Computed values

As measured, LiI (P63mc) has an optical gap of 6.12 eV (film, exciton spectrum). According to GW (G0W0 from PBE), LiI [P63mc] (-2.25% biaxial strain in the (0001) plane) has a computed band gap of 6.4 eV.

According to DFT-PBE, hcp Ag [P6_3/mmc, #194] has a lowest optical phonon at the zone centre (negative if imaginary) of 64.67 cm⁻¹.

According to DFT-PBEsol, monoclinic Li4Cl3Br [C2/m, #12] (biaxial ε∥ = +2.4%, (010) plane) has a computed smallest direct gap of 5.159 eV.

According to revTPSS, α-SnO [P4/nmm] has a density of states within about 0.2 eV of the Fermi level of 0.053 states/eV per atom.

At the SevenNet-l3i5 (machine-learned potential) level, monoclinic intermetallic Mo2Ru3Co [Cm, #8] (+0.8% uniaxial deformation along [010]) shows an energy relative to the unstrained cell of 0.460 meV/atom and a uniaxial stress, positive in tension of 1.257 GPa.

In experiments on unstrained BaTiO3 (tetragonal perovskite), the band gap is 3.2 eV (approximate value). According to GW (G0W0 from LDA), rhombohedral BaTiO3 (+2.4% biaxial (0001) strain at constant perpendicular cell length) has a computed band gap of 4.5 eV.

According to SevenNet-l3i5 (machine-learned potential), tetragonal NaAg2PS4 [I-42m, #121] (remark: without LO-TO splitting) has a top optical phonon of 494 cm⁻¹.

According to PBEsol+D3, rhombohedral cesium bismuth fluoride (CsBiF6) [R-3, #148] (+3.6% [1-100]/[0001] shear strain) (remark: doubtful: the differences between the cells may be largely numerical noise or rounding) has a mean electron mass of 1.17 electron masses.

At the r2SCAN+D3(BJ) level, monoclinic tin platinum sulfide (SnPtS4) [P2/m, #10] shows a volume of 21 Å³ per atom.

According to DFT-PBEsol, rhombohedral indium gallium phosphide (InGa5P6) [R3, #146] has a lattice constant a of 6.726 Å, a lattice constant c of 19.19 Å, a density of 4.301 g/cm³ and a mean distance to the nearest neighbour of 2.367 Å.

At the revPBE+D3(BJ) level, monoclinic zinc gallium aluminum oxide (Zn2GaAl3O8) [Cm, #8] shows a computed smallest direct gap of 2.493 eV.

At the PET-OMAD-S (machine-learned potential) level, C15 CaAl2 [Fd-3m] shows a longitudinal speed of sound in a polycrystal of 6.428 km/s, a transverse speed of sound in a polycrystal of 3.826 km/s and an elastic Debye temperature of 457.8 K.

Experimentally, Ni (Fm-3m) has a volume of 10.94 Å³/atom (diffraction). At the DFT-r2SCAN level, fcc Ni (initial structure: Fmmm) shows a volume of 11 Å³ per atom.

According to DFT-PBEsol, a 2D sheet of ScGe2SbSe5 (biaxial strain ε∥ = +1.5%) has a computed smallest direct gap of 0.674 eV.

According to DFT-HSE06, tetragonal barium lead tin oxide (Ba6PbSnO2) [P4/mmm, #123] has a computed band gap of 0.0 eV.

According to Tersoff (force field), monoclinic Ge3Si5 [Cm, #8] (-1.5% uniaxial deformation along [100]) has an energy relative to the unstrained cell of 2.361 meV/atom and a uniaxial stress, positive in tension of -2.404 GPa.